When C6H4N2O4 [P21/c, monoclinic] is calculated with SCAN+rVV10, the calculated VBM–CBM gap is 2.71 eV. We ran GW (G0W0 from HSE06) on tetragonal TiCaO3 [I4/mcm, tetragonal] (uniaxial [110] strain of -1.5%) and found that its calculated VBM–CBM gap is 4.43 eV. Experiment gives unstrained TiCaO3 (Pnma) a band gap of 3.24 eV (powder, diffuse reflectance). When C2H4O2SSe [Pc] (at 6 GPa) is calculated with HSE06+D3(BJ), the calculated VBM–CBM gap is 3.95 eV. We ran HLE17 on rutile SnO2 ([110], [001] shear strain component = +0.75%) and found that its calculated VBM–CBM gap is 1.48 eV. Experiment gives unstrained SnO2 (P42/mnm) a band gap of 3.6 eV (300 K, optical). We ran B3LYP on inverse spinel TiMg2O4 [Imma, orthorhombic] and found that its calculated VBM–CBM gap is 4.53 eV. When LiMnAu2 [Fm-3m] (spins up-up-down-down) is calculated with PBEsol+SOC, the calculated VBM–CBM gap is 0.00 eV. We ran SCAN on Fe7Pt [Cmmm] (+2% biaxial strain in the (010) plane) and found that its calculated VBM–CBM gap is 0.00 eV. When In5C3N [P63mc, hexagonal] ((10-10)-plane biaxial strain: +1.5%) is calculated with revPBE0, the calculated VBM–CBM gap is 0.26 eV. When C4H6N6O3 [C2/c] (at 1 GPa) is calculated with DD-RSH-CAM, the calculated VBM–CBM gap is 5.33 eV. When C18H10Cl2O2S2 [P-1] (at 4 GPa) is calculated with r²SCAN50, the calculated VBM–CBM gap is 4.14 eV. Measurements on C18H10Cl2O2S2 (P-1) at ambient pressure find an optical gap of 2.08 eV (295 K, optical spectroscopy). We ran r²SCAN on ZnScMg [P4/nmm, tetragonal] and found that its calculated VBM–CBM gap is 0.00 eV. We ran GAM on Pb2SiC [R3m, rhombohedral] (1 GPa) and found that its calculated VBM–CBM gap is 0.00 eV.